| Compound | Symmetry | Theory | Mean atomic volume [Å³ per atom] | expt. |
|---|---|---|---|---|
| KO₃Cl phase II | - | SevenNet-0 (machine-learned potential) | 17.9 | KO3Cl (P21/m): volume 17.05 Å³/atom (diffraction) |
| ZnHf2N3I | P4/mmm | PET-OMat-S (machine-learned potential) | 15.2 | - |